DFT results

At the GGA-PBEsol level, BCCuFe (Amm2, no. 38) (remark: not the ground state) shows a formation energy from the elements of 0.33 eV atom⁻¹.

According to PET-MAD-S 1.6 (machine-learned potential), strontium nitride fluoride (R-3m, no. 166) has a formation energy from the elements of -2.11 eV atom⁻¹.

Experiment gives La2O3 (P-3m1) a formation enthalpy of -1793 kJ/mol (298 K, combustion calorimetry). According to MACE-MPA-0 (machine-learned potential), La2O3 (P6/mmm) (started as P321) has a formation energy from the elements of -3.36 eV atom⁻¹.

According to GGA-PBE, PrCo9P5 (P63/mmc) has a formation energy from the elements of -0.68 eV atom⁻¹.

According to GGA-PBEsol, cesium lead bromide (Amm2, no. 38) has a formation energy from the elements of -1.42 eV atom⁻¹.

At the WC level, S10Ta3V (Amm2, no. 38) shows a formation energy from the elements of -0.63 eV atom⁻¹.

At the PET-OMAD-S (machine-learned potential) level, Cu2Se4SrTi (Ama2, no. 40) shows a formation energy from the elements of -0.92 eV atom⁻¹.

According to PET-OMAD-S (machine-learned potential), SSeTe2W2 (P3m1, no. 156) (remark: doubtful: it includes the strain energy of another functional's geometry) has a formation energy from the elements of -0.34 eV atom⁻¹.

According to GGA-PBEsol, CoGeLi2O4 (P2/m, no. 10) has a formation energy from the elements of -1.66 eV atom⁻¹.

According to GGA-PBEsol, Cs2PdI6 (I4/mmm) has a formation energy from the elements of -1.02 eV atom⁻¹.

According to PET-MAD-S 1.6 (machine-learned potential), a 2D sheet of cadmium chloride has a formation energy from the elements of -1.37 eV atom⁻¹.

At the r²SCAN level, Ga2InScSe6 (P-3m1, no. 164) shows a formation energy from the elements of -0.87 eV atom⁻¹.

At the rSCAN level, niobium arsenide (Fm-3m, no. 225) (remark: doubtful: it includes the strain energy of another functional's geometry) shows a formation energy from the elements of -0.35 eV atom⁻¹.

At the SevenNet-l3i5 (machine-learned potential) level, AsGa4Sb3 (Amm2, no. 38) shows a formation energy from the elements of -0.17 eV atom⁻¹.

At the rev-vdW-DF2 level, GeO4W (P4/mmm, no. 123) shows a formation energy from the elements of -1.63 eV atom⁻¹.

At the SevenNet-l3i5 (machine-learned potential) level, Ba2NbO6Ti (Fm-3m, no. 225) shows a formation energy from the elements of -2.93 eV atom⁻¹.